First-principles data

formula	space group	case	theory	remark	calculated bandgap energy [eV]	measured
Ba2SrSb2	P-3m1	(11-20) surface, 8.6 Å film	TASK	-	1.6	-
monoclinic V3W6Cr2(110) surface	C2/m, no. 12	12.7 Å thick film	HSE	-	0.0	-
triclinic TlAsS2	P-1, no. 2	two-dimensional crystal, 1 ML	HSE12	-	2.3	bulk TlAsS2 (lorandite, P21/c): band gap = 2.25 eV (single crystal, polarized optical spectroscopy)
monoclinic SnTiNb2S8	C2, no. 5	two-dimensional crystal, 1 ML	DFT-LDA	-	0.0	-
Ti2AlN MAX phase(10-10) surface	-	5.1 Å thick film	HSE	-	0.0	bulk Ti2AlN (MAX phase, P63/mmc): band gap = 0 eV (a metal, no gap)
Cs5CuSb2	R-3m	(10-10) surface, 9.2 Å film	HSE	doubtful: the gap is so narrow that the bands may be crossed or inverted	0.1	-
hexagonal ThNiAl(10-10) surface	P-62m, no. 189	6.0 Å thick film	HSE	-	0.0	-
AlB2-type MgB2	P6/mmm	(10-11) surface, 10.6 Å film	optB86b-vdW	-	0.0	bulk MgB2 (P6/mmm): band gap = 0 eV (a metal, no gap)
tetragonal In2GaPSb2(100) surface	I-4m2, no. 119	4.4 Å thick film	HSE	-	1.4	-
2H-YCuO2(11-20) surface	P6_3/mmc, no. 194	8.8 Å thick film	HISS	-	3.8	bulk YCuO2 (phase not stated): optical gap = 3.5 eV
HfZrTi2Ni4Si4	Cm	-	optPBE-vdW	-	0.0	-
tetragonal PtPd4Cu4(110) surface	I4/mmm, no. 139	11.4 Å thick film	GGA-PBEsol	-	0.0	-
tetragonal Co2AgCu(100) surface	I4/mmm, no. 139	3.6 Å thick film	HISS	-	0.0	-
trigonal Zn6Se5Te(10-10) surface	P31m, no. 157	12.1 Å thick film	DFT-LDA	-	1.6	-
tetragonal Zr2Ni2Sn(100) surface	P4_2/mnm, no. 136	3.5 Å thick film	HSEsol	-	0.0	-
SrScHfPt2	-	(100) film, about 9 Å thick, with Ir for the outermost Pt	r²SCAN	-	0.0	-